First-principles data

compound & symmetry & method & result & experiment \\
\hline
CoBi & P6$_3$/mmc & PET-OMat-S (machine-learned potential) & elastic constant C44 65.76 GPa; Poisson's ratio (Hill average) 0.282; longitudinal speed of sound in a polycrystal 3.551 km/s; transverse speed of sound in a polycrystal 1.957 km/s; elastic Debye temperature 243.4 K & - \\
Mn$_6$RuPtC$_2$ & P4/mmm & SevenNet-l3i5 (machine-learned potential) & elastic constant C44 45.10 GPa & - \\
MgScS$_2$I & I$\bar{4}$m2 & PET-MAD-S 1.6 (machine-learned potential) & elastic constant C44 17.24 GPa & - \\
rock-salt ZrN & Fm-3m & GGA-PBEsol & elastic constant C44 121.8 GPa; Poisson's ratio (Hill average) 0.252; longitudinal speed of sound in a polycrystal 8.078 km/s; transverse speed of sound in a polycrystal 4.649 km/s; elastic Debye temperature 675.3 K & C44 = 138 GPa (rock salt), Poisson's ratio = 0.25, Debye temperature = 515 K (calorimetric, heat capacity) \\